Simulation summary

| Compound | Space group | Case | Functional | Remark | V/N [A^3/atom] | lab value |
|---|---|---|---|---|---|---|
| In2GaAlP4 | R3m, No. 160 | - | hybrid DFT (HSE06) | - | 23.0 | - |
| Zn2Cd2OTe3 | C2, No. 5 | - | DFT-PBEsol | - | 25.4 | - |
| Mo3N | R-3c, No. 167 | - | r2SCAN+SOC | - | 13.1 | - |
| SiCl4 | C2/c, No. 15 | P = 3 GPa | HSE06+D3(BJ) | - | 22.7 | - |
| LiAg | R-3m, No. 166 | - | DFT (r2SCAN) | - | 16.3 | LiAg (Pm-3m): volume 15.90 Å³/atom (diffraction) |
| L12 CrPt3 | Pm-3m, No. 221 | - | DFT (r2SCAN) | - | 14.8 | volume 14.52 Å³/atom (diffraction) |
| Ca2Zn2SeTe3 | Cm | - | DFT (r2SCAN) | - | 29.9 | - |
| HfTi3Ta4Ge4 | I4mm, No. 107 | - | DFT (r2SCAN) | - | 17.4 | - |
| TiTaSi | I4/mmm, No. 139 | - | PET-OMAD-S (machine-learned potential) | - | 16.3 | - |
| Hf3Ru2Ga | P4/mmm, No. 123 | - | DFT-PBEsol | - | 17.0 | - |
| TiAg3 | P63/mmc, No. 194 | biaxially strained by -1% in the (0001) plane | hybrid DFT (HSE06) | doubtful | 17.5 | - |
| wurtzite BeS | P63mc | - | SCAN+rVV10 | - | 14.3 | - |
| K3SbTe3 | R3m, No. 160 | - | DFT (r2SCAN) | - | 40.1 | K3SbTe3 (P213): volume 40.09 Å³/atom (diffraction) |
| ScTiAu4Al2 | P4/mmm, No. 123 | - | DFT (r2SCAN) | - | 17.0 | - |
| Mg3SeS2 | Cmcm, No. 63 | - | DFT-PBEsol | - | 18.4 | - |
| AgCuGa2Se4 | I-4, No. 82 | P = 6 GPa | DFT-PBEsol | - | 21.2 | - |
| HfSn3O8 | C222, No. 21 | - | DFT-PBEsol | - | 13.8 | - |
| Ta3V2 | I4/mmm, No. 139 | - | DFT (LDA) | - | 15.4 | - |
| Hg4CdSe2Te3 | Imm2, No. 44 | - | SOGGA | - | 31.7 | - |
| Si7C | Pmm2, No. 25 | under uniaxial strain of -0.8% in the [100] direction | hybrid DFT (HSE06) | - | 17.1 | - |
| Na2Ag2Br3I | P4/mmm, No. 123 | - | PBE0 | - | 27.1 | - |
| ScTe | P63/mmc, No. 194 | biaxially strained by -0.8% in the (0001) plane | DFT (r2SCAN) | - | 25.2 | unstrained ScTe (P63/mmc): volume 24.71 Å³/atom (293 K, diffraction) |
| PtNiGeSi | Pmc21, No. 26 | - | hybrid DFT (HSE06) | - | 14.1 | - |
| MgYAl4 | Immm, No. 71 | - | DFT-PBEsol | - | 19.5 | - |